Within PBE0, Mo3O8Zn2 (space group No. 186) is found to have a mean atomic volume of 10.9 Å^3/atom. Experimentally, it has a volume of 11.03 Å³/atom (293 K, diffraction).
Within r2SCAN, CeCoIn5 (space group No. 123) is found to have a mean atomic volume of 23.0 Å^3/atom. As measured, it has a volume of 22.80 Å³/atom (diffraction).
Within HSE06, pyrite-type OsS2 (space group No. 205) is found to have a mean atomic volume of 14.7 Å^3/atom. Experimentally, it has a volume of 14.79 Å³/atom (diffraction).
Cs2PdSe8 (space group No. 142) was studied in rVV10, where its mean atomic volume equals 33.6 Å^3/atom.
B3Ca4LaO10 (space group No. 8) was studied in AM05, where its mean atomic volume equals 12.9 Å^3/atom. As measured, it has a volume of 13.01 Å³/atom (diffraction).
AlVTe2O8 (space group P21/c) was studied in r2SCAN, where its mean atomic volume equals 13.1 Å^3/atom. Measurements on it find a volume of 13.05 Å³/atom (298 K, diffraction).
Within PBE0, Na2S6Sn2Zn (space group No. 43) is found to have a mean atomic volume of 26.1 Å^3/atom. Experimentally, it has a volume of 25.28 Å³/atom (293 K, diffraction).
orthorhombic LaO3Sc (space group No. 62) was studied in r2SCAN+rVV10, where its mean atomic volume equals 13.2 Å^3/atom. Measurements on it find a volume of 13.31 Å³/atom (diffraction).
Within revPBE+D3, D022 Al3Ti is found to have a mean atomic volume of 15.0 Å^3/atom.
Within vdW-DF-cx, CsCl-type AuTm is found to have a mean atomic volume of 21.4 Å^3/atom. Measurements on it find a volume of 21.80 Å³/atom (diffraction).
Within BEEF-vdW, MnAl2O4 spinel (space group Fd-3m) is found to have a mean atomic volume of 10.2 Å^3/atom.
Within RPBE, triclinic Ag2Mo2O7 (remark: it relaxed far from the starting structure) is found to have a mean atomic volume of 25.0 Å^3/atom. Experimentally, it has a volume of 13.36 Å³/atom (diffraction).
1T-HfTe2 (space group No. 164) was studied in r2SCAN+rVV10, where its mean atomic volume equals 30.9 Å^3/atom.
Within r2SCANh, orthoferrite SmFeO3 (space group Pnma) is found to have a mean atomic volume of 11.6 Å^3/atom. Experiment gives it a volume of 11.64 Å³/atom (296 K, diffraction).
kesterite Cu2GeSe4Zn was studied in r2SCAN+D4, where its mean atomic volume equals 21.5 Å^3/atom. Measurements on Cu2GeSe4Zn (I-42m) find a volume of 21.73 Å³/atom (diffraction).
Within PBE, ε-Cu3Sn (space group Cmcm) is found to have a mean atomic volume of 14.6 Å^3/atom. Experiment gives it a volume of 14.29 Å³/atom (293 K, diffraction).